{"formula": "antifluorite K2ReCl6", "sg": "Fm-3m", "xc": "DFT (PBE)", "remark": "not the ground state", "unit-cell parameter a [angstrom]": 10.07, "ρ [g cm⁻³]": 3.107, "mean NN distance [angstrom]": 2.638, "lab value": "a = 9.88 Å (K2PtCl6 type (J1_1)), density = 3.34 g/cm³ (298 K)"}
{"formula": "MoW2NbC4", "sg": "Pmm2, orthorhombic", "case": "at 5 GPa", "xc": "DFT (PBEsol)", "volume [Å³/atom]": 10.3}
{"formula": "AuIn2", "sg": "Fm-3m, cubic", "xc": "DFT-LDA", "remark": "without LO-TO splitting", "maximum zone-center phonon frequency (no LO-TO splitting) [cm⁻¹]": 127}
{"formula": "Zr3Ag", "sg": "Pm-3m, cubic", "case": "-0.5% biaxial strain in the (001) plane", "xc": "DFT (PBEsol)", "calculated band gap [eV]": 0.00}
{"formula": "YNbCu2Si4", "sg": "P4mm", "xc": "DFT (PBEsol)", "density of states within about 0.2 eV of the Fermi energy [states/eV per atom]": 0.299}
{"formula": "CsHgAs3O6", "sg": "R3, rhombohedral", "xc": "DFT (PBEsol)", "ΔHf [eV atom⁻¹]": -1.12}
{"formula": "Zr2CTl", "sg": "P63/mmc, hexagonal", "xc": "SevenNet-0 (machine-learned potential)", "elastic stiffness constant C44 [GPa]": 34.84, "Voigt-Reuss-Hill Poisson ratio ν_VRH": 0.332, "vL (polycrystal) [km/s]": 4.215, "shear sound speed (polycrystalline) [km/s]": 2.116, "Debye characteristic temperature from elastic data [K]": 265.0}
{"formula": "CsInHf2O6", "sg": "P4/mmm", "case": "at 6 GPa", "xc": "MACE-MPA-0 (machine-learned potential)", "minimum optical phonon frequency ω_min at the Γ point (imaginary modes negative) [cm⁻¹]": -119.4}
{"formula": "MgZnTe2", "sg": "R3m, rhombohedral", "xc": "MACE-MPA-0 (machine-learned potential)", "elastic stiffness constant C44 [GPa]": 13.26}
{"formula": "ZrSnSe4", "case": "two-dimensional crystal, +4.8% uniaxial strain in its plane, at right angles to a shortest lattice vector", "xc": "DFT-LDA", "remark": "doubtful", "E_vac − EF [eV]": 5.95}
{"formula": "LiSbTe2", "sg": "C2/m, monoclinic", "xc": "MACE-MPA-0 (machine-learned potential)", "volume [Å³/atom]": 28.7}
{"formula": "NiCuAl", "sg": "P3m1", "xc": "DFT (PBEsol)", "B0 [GPa]": 150}
{"formula": "caesium tetrachloromercurate", "sg": "P21, monoclinic", "case": "-1.6% biaxial strain in the (010) plane", "xc": "DFT (PBEsol)", "remark": "doubtful", "directionally averaged hole effective mass (harmonic mean) [mₑ]": 1.469}
{"formula": "MgLa2O4", "sg": "I4/mmm, tetragonal", "case": "+1.6% uniaxial strain along [110]", "xc": "PBE+rVV10L", "calculated min. direct gap [eV]": 2.526}
{"formula": "CdMg4O5", "sg": "I-4m2", "xc": "PET-OMat-S (machine-learned potential)", "volume [Å³/atom]": 13.1}
{"formula": "A15 V3Pb", "sg": "Pm-3n", "case": "-1.6% uniaxial strain along [111]", "xc": "DFT-LDA", "volume [Å³/atom]": 14.8, "lab value": "unstrained V3Pb (Pm-3n): volume = 15.04 Å³/atom (diffraction)"}
{"formula": "HfZr3O8", "sg": "Cmmm, orthorhombic", "case": "on the lattice of HfSn3O8", "xc": "r2SCAN meta-GGA", "mean NN distance [angstrom]": 2.060, "mean distance d_avg of the 6 nearest atoms from the Zr site [angstrom]": 2.078}
{"formula": "Zn2GeSiN4", "sg": "Pc, monoclinic", "case": "-3% biaxial strain in the (010) plane", "xc": "DFT (PBEsol)", "volume [Å³/atom]": 10.4}
{"formula": "Fe8Ni4As5", "sg": "I4/m, tetragonal", "xc": "DFT (PBE)", "ΔHf [eV atom⁻¹]": -0.07}
{"formula": "AlGa2P3O12", "sg": "C2", "case": "+3% uniaxial strain along [010]", "xc": "DFT (PBE)", "calculated band gap [eV]": 4.60}
{"formula": "PdPtNi2", "sg": "Cmmm, orthorhombic", "case": "on the lattice of FePtNi2", "xc": "LAK", "net magnetization [μB per atom]": 0.59}
{"formula": "PbGeSSe", "sg": "Pmc21", "case": "-1% biaxial strain in the (010) plane", "xc": "GW (G0W0 from PBE)", "remark": "doubtful", "calculated band gap [eV]": 0.86}
{"formula": "AgH4SbO4", "sg": "P2/m, monoclinic", "xc": "PBE0@PBE", "calculated min. direct gap [eV]": 3.610}
{"formula": "LuAl2GaO6", "sg": "R3, rhombohedral", "xc": "DFT (PBE)", "directionally averaged hole effective mass (harmonic mean) [mₑ]": 1.843}
{"formula": "Al4PAs2Sb", "sg": "R3m", "xc": "DFT (PBE)", "calculated band gap [eV]": 0.53}
{"formula": "Mg2Cd3Hg3S8", "sg": "P222, orthorhombic", "case": "on the lattice of Mg2Cd3Hg3Se8", "xc": "r2SCAN meta-GGA", "directionally averaged hole effective mass (harmonic mean) [mₑ]": 0.331}
{"formula": "NbVN2", "sg": "Pmm2, orthorhombic", "xc": "DFT (PBE)", "unit-cell parameter a [angstrom]": 2.776, "unit cell dimension b [angstrom]": 2.868, "cell length c [angstrom]": 4.940, "ρ [g cm⁻³]": 7.258, "mean NN distance [angstrom]": 2.136, "shortest N nearest-neighbour distance [angstrom]": 2.111}
{"formula": "Cr2Cl5", "sg": "C2/c, monoclinic", "xc": "MACE-MPA-0 (machine-learned potential)", "remark": "without LO-TO splitting", "maximum zone-center phonon frequency (no LO-TO splitting) [cm⁻¹]": 302}
{"formula": "FeTeSe", "sg": "Pmn21, orthorhombic", "case": "+2% biaxial strain in the (001) plane", "xc": "PET-OMat-S (machine-learned potential)", "elastic strain energy [meV/atom]": 11.33, "mean in-plane stress (negative in compression) [GPa]": 4.630}
{"formula": "Hg4SeTe3", "sg": "R3m, rhombohedral", "xc": "DFT (PBEsol)", "volume [Å³/atom]": 33.2}
{"formula": "Al2B3N4Sb", "sg": "Cm, monoclinic", "xc": "PET-OMAD-S (machine-learned potential)", "remark": "without LO-TO splitting", "maximum zone-center phonon frequency (no LO-TO splitting) [cm⁻¹]": 1237}
{"formula": "MgZnTi2O6", "sg": "Cm, monoclinic", "xc": "MACE-MPA-0 (machine-learned potential)", "minimum optical phonon frequency ω_min at the Γ point (imaginary modes negative) [cm⁻¹]": 102.7}